DFT results

According to r²SCAN, cubic Lu2 O7 V2 (Fd-3m) (keeping the Lu2Zr2O7 lattice) has a magnetization M of 0.18 μ_B/atom. In the lab, Lu2 O7 V2 (Fd-3m) shows a net moment of 0.176 μB/atom (at 5 K, by magnetisation measurements, on a polycrystal).
At the HSE12s+SOC level, monoclinic Bi2 Sb1 Sc6 Te3 (C2/m) shows a theoretical VBM–CBM gap of 0.00 eV.
At the rev-vdW-DF2 level, LiFeI4 (P2/m) (spins alternating (100) planes) (remark: doubtful: a label or description may not fit the structure that was computed) shows a largest atomic spin magnetic moment of 3.415 μB and an energy difference E − E(FM start) of -19.75 meV per Fe atom.
According to PET-OMat-S (machine-learned potential), tetragonal Ir1 Pt3 (P4/nmm) has an E_f of 0.00 eV per atom.
According to MS2, monoclinic Al1 P1 Se1 (P21/m) (remark: doubtful: it includes the strain energy of another functional's geometry) has an E_f of -0.57 eV per atom.
According to PBEsol, pyrochlore In2Ge2O7 (+1.5% biaxial strain parallel to (111)) (remark: doubtful) has a directional harmonic mean hole mass ⟨1/mh*⟩⁻¹ of 1.843 mₑ.
According to HSE06, tetragonal Mg1 Pb4 S1 Se4 (I4/m) (at a pressure of 3 GPa) has a theoretical Eg^dir of 1.370 eV and a directional harmonic mean hole mass ⟨1/mh*⟩⁻¹ of 0.189 mₑ.
At the SevenNet-0 (machine-learned potential) level, tetragonal As1 W1 (I41md) shows a volume of 16.6 Å^3/atom.
At the PBEsol+DMFT level, hexagonal C1 Ga2 Mo2 (P63/mmc) (-0.8% axial strain in the [0001] direction) shows a highest long-lived on-site d-electron moment in the paramagnetic (PM) phase of 0.090 μB, a largest unscreened (instantaneous) d-shell local moment of 1.738 μB and a m*/m_band of 1.087.
According to PBEsol, orthorhombic Ag2 Cd1 S4 Sn1 (Ama2) has an E_f of -0.34 eV per atom. When Ag2 Cd1 S4 Sn1 (phase not stated) is measured, the formation enthalpy is -383.3 kJ/mol (298 K).
At the r²SCAN level, La4SSe5 (Immm) shows a ρ of 5.174 g/cm^3, a mean NN distance of 2.969 Å, an a of 4.360 Å, a lattice parameter b of 8.118 Å, a unit cell dimension c of 17.82 Å and an average distance from the La site to its 6 nearest neighbors of 3.003 Å.
According to PBEsol, V2Mn3CoSi2 (R3m) has a theoretical VBM–CBM gap of 0.00 eV.